Computed values

r2SCAN+rVV10 with HSE06 band edges run on F-43m GaAs(100) on P4/nmm Bi2OS2(001) finished: valence band offset ΔEv (positive if lower in Bi2OS2) = 1.30 eV, conduction band offset ΔEc (positive if lower in Bi2OS2) = 1.67 eV
r2SCAN+rVV10 run on niobium carbide (100) contact to 1L molybdenum ditelluride finished: unrelaxed separation energy per unit area = 0.797 J/m², equilibrium interlayer distance deq = 3.06 Å, contact work function = 3.68 eV, vacuum level shift on adding the 2D layer = 0.244 eV
r2SCAN+rVV10 run on I4/mmm Rb2CaH4(001) on P42/mnm SnO2(100) finished: ideal work of separation (W_sep) = 0.345 J/m², shortest interatomic distance across the interface = 2.98 Å, interfacial dipole energy = -1.79 eV
r2SCAN+rVV10 run on In4Sn3O12(001) [P-1] deposited on lanthanum bromide (10-10) [P63/m] finished: ideal work of separation (W_sep) = 0.804 J/m², shortest interatomic distance across the interface = 2.35 Å, interfacial dipole energy = -0.732 eV
r2SCAN+rVV10 with HSE06 band edges run on MgAg(110) [Pm-3m] deposited on gallium nitride (11-20) [P63mc] (remark: this method failed a lab check: a barrier's change between two metals on one substrate) finished: electron barrier height = 1.64 eV, hole barrier height = 1.56 eV
r2SCAN+rVV10 run on molybdenum diselenide (0001) [P63/mmc] deposited on Bi2Te2S(0001) [R-3m] finished: ideal work of separation (W_sep) = 0.276 J/m², shortest interatomic distance across the interface = 3.66 Å, interfacial dipole energy = 0.0426 eV
r2SCAN+rVV10 run on CHf3N (R3m, no. 160) finished: formation energy = -1.3 eV atom⁻¹
r2SCAN+rVV10 run on P63/mmc PtSn(10-10) on P63mc AlN(11-20) finished: shortest interatomic distance across the interface = 2.14 Å, interfacial dipole energy = 0.398 eV
dielectric-dependent PBE0 run on amorphous scandium disilicate on gallium nitride (remark: a learned potential made the glass) finished: theoretical energy gap of the insulator = 7.46 eV
r2SCAN+rVV10 run on aluminum(100) [Fm-3m] deposited on AgScO2(01-12) [R-3m] (remark: this method failed a lab check: work of separation) finished: ideal work of separation (W_sep) = 1.84 J/m²
r²SCAN run on SiO2 (I-43m) finished: average volume per atom = 19 Å³/atom; vs observed: SiO2 (P3121): volume = 12.62 Å³/atom (diffraction)
r2SCAN+rVV10 with HSE06 band edges run on FeCo(110) [Pm-3m] deposited on barium hydride (100) [Pnma] (remark: this method failed a lab check: a barrier's change between two metals on one substrate) finished: electron barrier height = 1.21 eV, hole barrier height = 2.67 eV
HSE run on wurtzite CdS (P63mc, no. 186) finished: smallest HSE06 direct gap between the first and second conduction bands near the band edge (up to 5 eV) = 1.55 eV
r2SCAN+rVV10 with HSE06 band edges run on gold(110) [Fm-3m] deposited on beryllium oxide (10-10) [P63mc] (remark: this method failed a lab check: a barrier's change between two metals on one substrate) finished: electron barrier height = 5.49 eV, hole barrier height = 4.11 eV
r2SCAN+rVV10 run on iridium(100) [Fm-3m] deposited on PdCu3(100) [Pm-3m], coincidence cell 2 finished: ideal work of separation (W_sep) = 5.25 J/m², shortest interatomic distance across the interface = 2.64 Å, contact potential difference V_CPD = 1.19 eV
r2SCAN+rVV10 with HSE06 band edges run on P4/nmm PrOI(001) on R3m InGaZnO4(11-20) (remark: 4f levels left out) finished: valence band offset ΔEv (positive if lower in InGaZnO4) = 0.0415 eV, conduction band offset ΔEc (positive if lower in InGaZnO4) = 1.38 eV
a dielectric-dependent hybrid + spin-orbit coupling run on sodium antimonate/lead titanate heterojunction grown on LSAT(001) finished: valence band offset ΔEv (positive if lower in PbTiO3) = -2.21 eV, theoretical energy gap of NaSbO3 = 3.63 eV, theoretical energy gap of PbTiO3 = 2.30 eV
r2SCAN+rVV10 with HSE06 band edges run on Fm-3m NaBr(110) on R-3m GeSb2Te4(0001) finished: valence band offset ΔEv (positive if lower in GeSb2Te4) = -2.29 eV, conduction band offset ΔEc (positive if lower in GeSb2Te4) = 2.82 eV
r²SCAN run on As4BGa3 (I-42m, no. 121) finished: G-modulus = 60 GPa, Young's modulus (Y) = 145 GPa
r2SCAN+rVV10 run on titanium monoxide (001) [C2/m] deposited on Ba2PCl(0001) [R-3m] finished: shortest interatomic distance across the interface = 2.51 Å, interfacial dipole energy = -0.0861 eV
r2SCAN+rVV10 with HSE06 band edges run on P3121 Te(10-10) on F-43m BeS(110) finished: valence band offset ΔEv (positive if lower in BeS) = 2.66 eV, conduction band offset ΔEc (positive if lower in BeS) = -1.01 eV
r2SCAN+rVV10 run on lanthanum aluminate (01-12) [R-3c] deposited on strontium titanate (100) [Pm-3m], coincidence cell 3 finished: shortest interatomic distance across the interface = 1.77 Å
HSE run on AlBeCuS7Si2 (P31, no. 144) finished: theoretical direct band gap = 2.93 eV
r2SCAN+rVV10 run on antimony(0001) [R-3m] deposited on tellurium(10-10) [P3121] finished: shortest interatomic distance across the interface = 3.30 Å, interfacial dipole energy = -0.0752 eV
r²SCAN run on C2Ta2Zr (Immm, no. 71) finished: formation energy = -0.8 eV atom⁻¹
HSE06 + spin-orbit coupling run on Cd0.3125Hg0.6875Te/Hg0.125Zn0.375Cd0.5Te heterojunction grown on CdTe(001) finished: conduction band offset ΔEc (positive if lower in Cd0.3125Hg0.6875Te) = 0.786 eV, valence band offset ΔEv (positive if lower in Hg0.125Zn0.375Cd0.5Te) = 0.189 eV, theoretical energy gap of Cd0.3125Hg0.6875Te = 0.105 eV, theoretical energy gap of Hg0.125Zn0.375Cd0.5Te = 1.08 eV
r2SCAN+rVV10 with HSE06 band edges run on Fm-3m NaF(100) on Pna21 MgSiN2(010), fit 2 finished: valence band offset ΔEv (positive if lower in MgSiN2) = -3.48 eV, conduction band offset ΔEc (positive if lower in MgSiN2) = -0.232 eV
r2SCAN+rVV10 run on ruthenium aluminide (110) [Pm-3m] deposited on TiPtSn(110) [F-43m] (remark: this method failed a lab check: work of separation) finished: ideal work of separation (W_sep) = 4.57 J/m²
r²SCAN run on amorphous alumina–Y3Ir interface (remark: a learned potential made the glass; this method failed a lab check: effective work function on HfO₂) finished: WF_eff = 3.42 eV
r²SCAN run on InPt2Sn (P-6m2, no. 187), (21-30)-oriented surface finished: E_surf = 1.2 J/m²
r²SCAN run on YNi2Si2 (Pbcm) finished: bulk modulus B = 145 GPa
GGA-PBEsol run on B18Os2Re4Sc2Ti13 (Cmmm, no. 65) finished: net magnetic moment μ = 0.0 μ_B/atom